Calculated properties

We ran DFT (PBE) on the (11-20) surface of ordered Sc0.75In0.25N (#166) (4.8 Å thick) and found that its E_vac − EF is 3.3 eV.
We ran r2SCAN meta-GGA on the (110) surface of Heusler MnRh2Sn (8.8 Å thick) and found that its E_vac − EF is 4.6 eV.
When the (100) surface of NiPdGe2 (Pmn21) (5.3 Å film) is calculated with r2SCAN meta-GGA, the E_vac − EF is 4.5 eV.
When the (010) surface of Mo2 Nb1 Ta1 W2 (#38) (6.8 Å thick) is calculated with DFT (PBEsol), the E_vac − EF is 4.8 eV.
We ran DFT-LDA on the (100) surface of Ge2 Nb1 Ti1 (#65) (3.6 Å thick) and found that its E_vac − EF is 3.6 eV.
When the (10-10) surface of ZrTi2 (P6/mmm) (16.1 Å film) is calculated with DFT (PBE), the E_vac − EF is 3.5 eV.
When the (100) surface of BaAl4 (I4/mmm) (11.3 Å film) is calculated with r2SCAN meta-GGA, the E_vac − EF is 3.5 eV.
When the (100) surface of As1 Nb1 P1 Ta1 (#44) (6.7 Å thick) is calculated with DFT-LDA, the E_vac − EF is 4.9 eV.
We ran DFT-LDA on the (110) surface of Nb (Im-3m) (6.9 Å film) and found that its E_vac − EF is 4.9 eV. In experiments on it, the work function is 4.63 eV ((110) face).
When the (110) surface of Fe1 Mn1 Ni1 Pt1 (#99) (9.5 Å thick) is calculated with r2SCAN meta-GGA, the E_vac − EF is 4.6 eV.
We ran r2SCAN meta-GGA on the (001) surface of Fe1 Ni2 (#10) (6.0 Å thick) and found that its E_vac − EF is 5.1 eV.
We ran DFT (PBE) on the (11-20) surface of C2 Ta1 Ti1 (#166) (6.2 Å thick) and found that its E_vac − EF is 4.0 eV.
When the (010) surface of Ge1 Pd1 Pt1 Si1 (#11) (3.6 Å thick) is calculated with RPBE, the E_vac − EF is 4.5 eV.
When the (001) surface of Pd1 Si2 Ti1 (#11) (13.7 Å thick) is calculated with DFT (PBE), the E_vac − EF is 4.9 eV.
We ran DFT (PBEsol) on a film with its surfaces parallel to the (001) planes of Al9 Rh2 (~9 Å thick) and found that its E_vac − EF is 4.4 eV.
When the (010) surface of Hg1 La2 Pb1 Si2 (#44) (9.1 Å thick) is calculated with rev-vdW-DF2, the E_vac − EF is 3.4 eV.